HSE06@PBE gives scheelite HfGeO₄ a calculated width of the largest electronic gap close to EF of 6.088 eV and a calculated energy gap between occupied and unoccupied states of 6.088 eV. LDA gives a neutral vacancy on the K sublattice (VK) (12-fold site) in K₃NbO₈ (space group I-42m) (cell size N_atoms = 24) a calculated width of the largest electronic gap close to EF of 2.567 eV and a calculated energy gap between occupied and unoccupied states of 0.000 eV. PBEsol gives neutral S on the Se site (SSe) in ordered CdS₀.₅Se₀.₅ (space group P-4m2) (32-atom supercell at +3% (001) epitaxial strain) a calculated width of the largest electronic gap close to EF of 0.562 eV and a calculated energy gap between occupied and unoccupied states of 0.562 eV. PBE0 gives a Hg substitutional on Ga (HgGa) in Li₃SrGaTe₄ (space group P-43m) (1 of 4 replaced) a calculated width of the largest electronic gap close to EF of 1.532 eV, a calculated energy gap between occupied and unoccupied states of 0.955 eV and a maximum local spin moment of 0.069 μB. HSE06 predicts that Cs₂GeCl₆ (space group Fm-3m) (remark: doubtful) has a calculated width of the largest electronic gap close to EF of 3.524 eV. BLYP gives Sb substituting for Sn in CsRbSnI6 (space group F-43m) (1 in 4) (remark: doubtful: the moment doesn't fit the electron count, so bands are partly filled on this k-mesh) a calculated width of the largest electronic gap close to EF of 1.407 eV and a calculated energy gap between occupied and unoccupied states of 0.000 eV. HSE06@PBE gives wolframite InTaO₄ (space group P2/c) a calculated width of the largest electronic gap close to EF of 5.511 eV and a calculated energy gap between occupied and unoccupied states of 5.511 eV. PBE+D3(BJ) predicts that Te substituting for As (site 4 of 5) in Ga5AlPAs5 (space group P3m1) (6.67% Te) (remark: doubtful: the cell isn't fully relaxed) has a calculated width of the largest electronic gap close to EF of 0.542 eV and a calculated energy gap between occupied and unoccupied states of 0.000 eV. HSE06+D3(BJ)-ATM gives a neutral vacancy on the La sublattice (VLa) in orthorhombic perovskite LaScO₃ (cell size N_atoms = 40) a calculated width of the largest electronic gap close to EF of 4.674 eV, a calculated energy gap between occupied and unoccupied states of 0.188 eV, a total magnetic moment per cell of 3 μB and a maximum local spin moment of 0.615 μB. In experiments on undoped LaScO3 (Pnma), the band gap is 6.0 eV (onset of optical conductivity). PBE gives Fe substituting for Mo (next to 3 S, 2 Se and 1 Te) in a sheet of Mo2S2SeTe (12.5% Fe) a calculated width of the largest electronic gap close to EF of 0.311 eV and a calculated energy gap between occupied and unoccupied states of 0.237 eV. HSE06@PBE gives a substitutional C impurity (CSi) in diamond cubic Si (space group Fd-3m) (C doping level: 3.12%) a calculated width of the largest electronic gap close to EF of 1.128 eV and a calculated energy gap between occupied and unoccupied states of 1.128 eV. Measurements on undoped Si (adamantine, Fd-3m) find a band gap of 1.12 eV (300 K). PBE gives neutral Sc on the Al site (ScAl) (site 2 of 2) in ScInAl₂N₄ (space group P3m1) (cell size N_atoms = 32) a calculated width of the largest electronic gap close to EF of 1.791 eV and a calculated energy gap between occupied and unoccupied states of 1.791 eV. HSE06 gives Se (space group P3₁21) a calculated width of the largest electronic gap close to EF of 1.123 eV and a calculated energy gap between occupied and unoccupied states of 1.123 eV. In the lab, it shows a band gap of 1.85 eV (300 K). HSE06@PBE predicts that a neutral Se vacancy in ZnCd3Se4 (space group P-43m) (32-atom cell) has a calculated width of the largest electronic gap close to EF of 2.157 eV and a calculated energy gap between occupied and unoccupied states of 2.157 eV. HSE06@PBE gives a neutral F interstitial in MgF2 (space group Imma) (24-atom cell) a calculated width of the largest electronic gap close to EF of 5.344 eV, a calculated energy gap between occupied and unoccupied states of 3.284 eV, a total magnetic moment per cell of 1 μB and a maximum local spin moment of 0.380 μB. In the lab, undoped MgF2 (P42/mnm) shows a band gap of 12.4 eV (reflectance). HSE06@PBE gives a neutral vacancy on the F sublattice (VF) (next to 1 Sn) in Tl₄GeSnF₁₂ (space group P-3m1) (cell size N_atoms = 36) a calculated width of the largest electronic gap close to EF of 1.542 eV, a calculated energy gap between occupied and unoccupied states of 1.435 eV, a total magnetic moment per cell of 1 μB and a maximum local spin moment of 0.260 μB. LDA gives A-type Sc₂O₃ a calculated width of the largest electronic gap close to EF of 3.365 eV and a calculated energy gap between occupied and unoccupied states of 3.365 eV. As measured, Sc2O3 (Ia-3) has a band gap of 5.7 eV. HSEsol gives a neutral S self-interstitial (Sᵢ) in ordered Cd₀.₅Zn₀.₅S (space group P6₃mc) (cell size N_atoms = 32) a calculated width of the largest electronic gap close to EF of 1.854 eV and a calculated energy gap between occupied and unoccupied states of 1.854 eV. HSE06 predicts that a neutral C vacancy (VC) in 3R graphite (C) (cell size N_atoms = 32) (remark: doubtful: the moment doesn't fit the electron count, so bands are partly filled on this k-mesh) has a calculated width of the largest electronic gap close to EF of 0.508 eV, a calculated energy gap between occupied and unoccupied states of 0.000 eV, a total magnetic moment per cell of 0.750 μB and a maximum local spin moment of 0.123 μB. Experiment gives undoped C (adamantine) a band gap of 5.6 eV (300 K). HSE06 predicts that RbPb2PBr2 (space group P-6m2) has a calculated width of the largest electronic gap close to EF of 0.690 eV and a calculated energy gap between occupied and unoccupied states of 0.690 eV. HSE06 gives a Ga substitutional on Al (GaAl) in zinc-blende AlAs (space group F-43m) (1 of 27 replaced) a calculated width of the largest electronic gap close to EF of 2.405 eV and a calculated energy gap between occupied and unoccupied states of 2.405 eV. In experiments on undoped AlAs (cubic, F-43m), the band gap is 2.16 eV (indirect). RPBE gives ordered Hf₀.₂₅Zr₀.₇₅O₂ (space group Amm2) a calculated width of the largest electronic gap close to EF of 4.035 eV and a calculated energy gap between occupied and unoccupied states of 4.035 eV. LDA gives a Ta substitutional on Sn (TaSn) in BaPbSn₂O₆ (space group I-42m) (1 of 6 replaced) a calculated width of the largest electronic gap close to EF of 1.389 eV and a calculated energy gap between occupied and unoccupied states of 0.000 eV. PBEsol predicts that a neutral Sn-on-Zn antisite in CdZnSn2O6 (space group R3) (40-atom cell) has a calculated width of the largest electronic gap close to EF of 0.874 eV and a calculated energy gap between occupied and unoccupied states of 0.000 eV.